First-principles data

With PET-OMat-S (machine-learned potential), we obtain for MoHf2C3 (#186) (+3% uniaxial strain along [11-20]) an energy relative to the unstrained cell of 3.335 meV/atom and a uniaxial stress, positive in tension of 2.284 GPa.
With PET-MAD-S 1.6 (machine-learned potential), we obtain for LaAlO3 (#140) (-3% uniaxial strain along [001]) a lowest optical phonon at the zone centre (negative if imaginary) of -75.84 cm⁻¹.
With hybrid DFT (HSE06), we obtain for In2GaAl2As5 (#160) a calculated band gap of 1.00 eV.
With DFT (PBEsol), we obtain for ordered Sc0.5Ga0.5N (#166) a static permittivity of 46.2.
With PET-OMat-S (machine-learned potential), we obtain for Nb2TiTaO8 (#47) (remark: without LO-TO splitting) a top optical phonon of 724 cm-1.
With DFT (r2SCAN), we obtain for CoTi (Pm-3m) a net moment of 0.45 μB/atom.
With WC, we obtain for TiNi4Al (F-43m) a density of states within about 0.2 eV of the Fermi level of 0.873 states/eV per atom.
Calculations on TiSiO4 (P2) (+3% biaxial strain in the (100) plane) with DFT (PBEsol) (remark: doubtful) yield a mean electron mass of 5.49 m_e.
Calculations on SnAsF (#216) (at 1.5 GPa) with r2SCANh (remark: doubtful: the run may have ended in a false, metastable or unconverged electronic or spin state) yield a calculated smallest direct gap of 0.256 eV.
Calculations on rock-salt SnAs (#225) (+2.4% shear strain between [110] and [001]) with DFT (PBEsol) yield a mean distance to the nearest neighbour of 2.859 Å, a shortest distance from As to its first shell of neighbours of 2.859 Å and a longest distance from As to its first shell of neighbours of 2.859 Å.
In experiments on CsAlMo2O8 (P-3m1), the volume is 17.87 Å³/atom (diffraction). Calculations on CsAlMo2O8 (#164) with SevenNet-l3i5 (machine-learned potential) yield a volume of 19.5 Å³/atom.
Calculations on Co2Cr2Nb2O9 (#9) with DFT (r2SCAN) yield a net moment of 0.93 μB/atom.